With r²SCAN, we obtain for FeAl3N4 (P3m1, #156) an atomic volume of 10.6 Å^3/atom.
Calculations on FePO4 (C2) with r²SCAN+U yield a bulk modulus B of 26 GPa. When FePO4 (P3121) is measured, the bulk modulus is 24.2 GPa (high-pressure neutron powder diffraction).
With r²SCAN, we obtain for Ti3CrC (Cmcm) a crystal density of 4.82 g/cm3, an energy above the convex hull of competing phases of 133 meV atom⁻¹, a cohesive energy of the solid of 5.35 eV per atom and a DOS(EF) of 0.70 per eV per atom.
Calculations on MnZrO3 (R3c, #161) with r²SCANh yield an enthalpy of formation of -3.04 eV per atom.
Calculations on Mn2Ti7Nb2N9 (I4/mmm, #139) with r²SCAN yield a bulk modulus B of 255 GPa.
Calculations on a (321) slab of A15 Nb3Si with r²SCAN yield a surface energy σ of 2.21 J m⁻².
Calculations on Cu2ScGaS4 (I-4) with r²SCAN yield an enthalpy of formation of -1.02 eV per atom.
With G0W0 from r²SCAN, before the exciton, we obtain for Mg2Si3(BF4)4F12 (P3, #143) a calculated Eg (G0W0, no excitonic correction) of 13.80 eV.
With HSE, we obtain for Cs2Mn3S4 (Ibam, #72) an atomic volume of 27.5 Å^3/atom. In experiments on Cs2Mn3S4 (Ibam), the volume is 26.86 Å³/atom (diffraction).
Calculations on Fe3H (I4/mmm, #139) with r²SCAN yield a crystal density of 7.49 g/cm3, an energy above the convex hull of competing phases of 39 meV atom⁻¹, a cohesive energy of the solid of 4.04 eV per atom and a DOS(EF) of 0.37 per eV per atom.
With r²SCAN, we obtain for Gd2IrO5 (P21/c, #14) a calculated band-gap energy of 0.00 eV.
Calculations on the (10-11) surface of MnCoAs (P-62m) with r²SCAN yield a work function of 4.33 eV.
Calculations on Lu2ScFe2Si3 (Cmcm, #63) with r²SCAN yield a crystal density of 7.22 g/cm3, an energy above the convex hull of competing phases of 8 meV atom⁻¹, a cohesive energy of the solid of 5.16 eV per atom and a DOS(EF) of 0.52 per eV per atom.
With r²SCAN, we obtain for tongbaite (Cr3C2) (NM calculation) a crystal density of 6.93 g/cm3, a cohesive energy of the solid of 5.11 eV per atom and a DOS(EF) of 0.658 per eV per atom. In the lab, Cr3C2 (orthorhombic, Pnma) shows a density of 6.7 g/cm³ (X-ray density) and a cohesive energy of 5.67 eV per atom (atomization energy from thermochemical data at 298 K).
Calculations on Hf3Fe2CuSn3 (P-62m, #189) (double counting: fixed, bands: pbesol, kelvin: 600) with PBEsol+DMFT at 600 K with a fixed double counting, paramagnetic yield an Eg (DMFT, paramagnetic) of 0.0 eV, a m*/m_DFT from DMFT of 1.68, a DMFT-calculated electronic heat capacity coefficient per f.u. of 23.3 mJ/(mol K²), a largest dynamically screened local magnetic moment along a single axis in the paramagnetic phase (DMFT) of 0.64 μ_B and a max. local √⟨m_z²⟩ (DMFT) of 1.86 μ_B.
Calculations on Ti2O3 (I-42d) (double counting: following, bands: r2scan, kelvin: 600) with r²SCAN+DMFT at 600 K yield a relative contribution of one type of magnetic ion to the states at the poorer band edge (DMFT) of 92 %.